First-principles data

When LiMn2AsO6 (space group #146) is calculated with r2SCAN, the computed energy band gap is 0.86 eV.

We ran r²SCAN+U on Li3Co5O8 (space group #166) and found that its atomic volume is 8.8 Å3/atom.

When BiRuTcO6 (space group #163) is calculated with r2SCAN, the density is 7.23 g/cm3, the energy above the convex hull of competing phases is 46 meV/atom and the E_coh is 4.90 eV/atom.

When rubidium niobate (space group #160) is calculated with r²SCANh, the computed minimum direct band gap is 4.73 eV, the density is 5.53 g/cm3 and the energy above the convex hull of competing phases is 34 meV/atom.

We ran LDA on Cs3MnF5 (space group #123) (compare: mixture) and found that its volume V calculated within the local density approximation (LDA) is 19.50 Å3/atom, its LDA formation energy is -2.733 eV/atom and its maximum atomic moment m_max within the LDA is 4.02 μ_B.

We ran r2SCAN on Lu2ScTe3 (space group #148) and found that its elastic shear modulus is 32.4 GPa and its Young's modulus of elasticity is 83 GPa.

When Bi2CuO2I3 (space group #129) (gap: HSE06, wavelength: 589, thickness: 500) is calculated with r²SCAN+rVV10 with independent particles and HSE06's gap, at long wavelengths, the long-wavelength refractive index (IPA) is 2.55 and the Δn(ω→0) in the IPA is 0.148.

We ran r²SCAN+U+rVV10 on PbMn2O4 (space group #40) and found that its density is 7.33 g/cm3.

When Eu3Cu2P2N (space group #166) is calculated with PBE, the atomic volume is 18.9 Å3/atom.

We ran HSE06 on Tl3CdSbO5 (space group #2) and found that its computed minimum direct band gap is 2.48 eV.

When Na3ThCl7 (space group #186) (compare: mixture) is calculated with PBE, the PBE band gap is 3.96 eV.

When LiRuB (space group #70) is calculated with r2SCAN, the density is 5.45 g/cm3, the E_coh is 4.95 eV/atom and the electronic density of states at the Fermi level N(EF) is 0.47 per eV per atom.

We ran r2SCAN on (S4)(AsF6)2 (space group #12) and found that its atomic volume is 16.4 Å3/atom.

We ran HSE06 on silver copper sulfide (space group #63) (remark: relaxed again to a volume 8% larger than its try's) and found that its K_HSE06 is 41 GPa, its HSE06 shear modulus G is 15 GPa and its E (HSE06) is 39 GPa.

When CaFe3O5 (Cmcm) is measured, the ordered moment is 4.124 μB (for Fe, 5 K, neutron powder diffraction). We ran r²SCAN+U on CaFe3O5 (space group Cmcm) and found that its site magnetic moment (max.) is 3.87 μ_B, its spontaneous magnetization is 0.00 T and its E(lowest non-FM order) − E(FM) is -102 meV per magnetic atom.

When vanadium dioxide (space group #190) (gap: HSE06, wavelength: 589, thickness: 500) is calculated with r²SCAN+U with independent particles and HSE06's gap, where absorption reaches 1 per μm (remark: by direct transitions alone, 0.13 eV above the indirect gap), the absorption onset (α = 1 μm⁻¹) is 2.87 eV.

We ran r2SCAN on RaOs2O6 (space group #227) and found that its atomic volume is 14.3 Å3/atom.

When CsRbKTe3 (space group #38) is calculated with r²SCAN+rVV10, the net magnetic moment μ is 0.00 Bohr magnetons per atom.

When wolframite-type manganese tungstate is calculated with r²SCAN+U, the smaller of the donor d-orbital contribution to the VBM and the acceptor d-orbital contribution to the CBM is 52 %.

As measured, LiBO2 (phase not stated) has a density of 2.18 g/cm³ (298 K, monoclinic). When tetragonal lithium metaborate is calculated with r2SCAN, the density is 2.90 g/cm3, the energy above the convex hull of competing phases is -25 meV/atom and the E_coh is 5.92 eV/atom.

When Ba2CuO2Cl (space group #166) is calculated with PBE, the formation energy from the elements is -2.16 eV/atom.

We ran r²SCAN+U+rVV10 on Na2CuV2F14 (space group P21) and found that its net magnetic moment μ is 0.00 Bohr magnetons per atom.

We ran r²SCAN+rVV10 on Cs2ScGaBr6 (space group #225) and found that its net magnetic moment μ is 0.00 Bohr magnetons per atom.

We ran r²SCAN+rVV10 on H2BAsO5 (space group P1) and found that its atomic volume is 10.5 Å3/atom.

When Ti2MnSi2 (space group #127) is calculated with PBE, the site magnetic moment (max.) is 1.67 μ_B, the spontaneous magnetization is 0.22 T, the absolute value of the spin polarization at EF is 18 % and the E(lowest non-FM order) − E(FM) is 13 meV per magnetic atom.

We ran r²SCAN+rVV10 on Hf2NSe2 (space group P-3m1) and found that its atomic volume is 18.7 Å3/atom.

When Ba2AcNbO6 (space group Fm-3m) is calculated with HSE06, the computed minimum direct band gap is 4.60 eV.

We ran r²SCAN+U on ScCr2ZrF12 (space group P1) and found that its formation energy from the elements is -3.57 eV/atom.

When MnCuP (space group #62) is calculated with r²SCAN+rVV10, the density is 6.24 g/cm3, the energy above the convex hull of competing phases is 6 meV/atom, the E_coh is 4.10 eV/atom and the electronic density of states at the Fermi level N(EF) is 0.02 per eV per atom.

When CsLiF2 (space group Ima2) is calculated with r²SCAN0, the formation energy from the elements is -3.01 eV/atom.

When Ti2VSi6 (space group #70) is calculated with r2SCAN, the atomic volume is 13.4 Å3/atom.

Measurements on CsYSiS4 (orthorhombic) find a density of 3.389 g/cm³ (calculated from X-ray cell). When CsYSiS4 (space group #19) is calculated with HSEsol, the computed minimum direct band gap is 3.89 eV, the density is 3.41 g/cm3 and the energy above the convex hull of competing phases is -45 meV/atom.